Calculated properties

crystal & symmetry & case & functional & remark & result & experimental value \\
\hline
tetragonal Sc$_{2}$ZnPb & P4/mmm, tetragonal & +4.5% [100] uniaxial strain, lateral dimensions fixed & PBE & - & near-Fermi-level density of states (DOS, window half-width ≈ 0.2 eV) 0.725 states/eV per atom; average v$_{F}$ 3.060 10⁵ m/s & - \\
rock-salt InN & - & - & LDA & - & energy relative to wurtzite 171.0 meV atom⁻¹ & - \\
alpha-quartz SiO2 & P3221 & +3.6% biaxial strain in the (0001) plane & non-SCC DFTB (tight binding) & - & strain energy per atom 7.104 meV atom⁻¹; half-trace of the in-plane stress tensor (compression negative) 2.500 GPa & - \\
cubic TbYNi$_{4}$ & F$\bar{4}$3m, cubic & - & PET-OMat-S (machine-learned potential) & - & average volume per atom 15 A^3/atom & - \\
tetragonal GeSiO$_{4}$ & I4$_{1}$md, tetragonal & - & LDA & - & lattice parameter a 6.044 angstrom; lattice parameter c 5.552 angstrom; volumetric mass density 5.395 g/cm3; mean NN distance 1.782 angstrom & - \\
CdI2-type IrTe$_{2}$ & - & [11$\bar{2}$0] axis strained uniaxially by +1.5% & PBE+D3(BJ) & - & near-Fermi-level density of states (DOS, window half-width ≈ 0.2 eV) 0.569 states/eV per atom; average v$_{F}$ 5.996 10⁵ m/s; strain energy per atom 1.359 meV atom⁻¹; σ (uniaxial, tension positive) 1.230 GPa & - \\
cubic Cs$_{2}$PdAgF$_{6}$ & Fm$\bar{3}$m, cubic & - & PBE & - & formation energy -1.9 eV/atom & - \\
cubic Y$_{3}$AlN$_{4}$ & P$\bar{4}$3m, cubic & - & PBEsol & doubtful: it includes the strain energy of another functional's geometry & formation energy -1.4 eV/atom & - \\
C & Fd-3m & - & PBE & - & Hill-averaged Poisson ratio 0.073; empirically estimated Vickers hardness 78.41 GPa; polycrystalline P-wave velocity 17.94 km s⁻¹; transverse sound velocity v$_{t}$ of the polycrystalline aggregate 12.18 km s⁻¹; elastic-constant Debye temperature T$_{D}$ 2214 K & Poisson's ratio 0.07 (diamond, 298 K), Knoop hardness 7000 kgf/mm² (diamond, 298 K), longitudinal speed of sound 17.5 km/s (diamond), transverse speed of sound 12.35 km/s (295 K, Voigt-Reuss-Hill average of measured elastic constants), Debye temperature 2230 K (compiled low-temperature limit) \\
monoclinic SnSi$_{5}$Ge$_{6}$ & C2, monoclinic & +3% [010] uniaxial strain, lateral dimensions fixed & GFN1-xTB (tight binding) & - & directionally averaged hole effective mass (harmonic mean) 0.155 m0; strain energy per atom 7.190 meV atom⁻¹; σ (uniaxial, tension positive) 3.179 GPa & - \\
NaLaSn2O6 & P4/mmm & - & MACE-MPA-0 (machine-learned potential) & - & bulk modulus K 153 GPa & - \\
orthorhombic TlTiOSe & Pmm2, orthorhombic & - & PBEsol & - & formation energy -1.3 eV/atom & - \\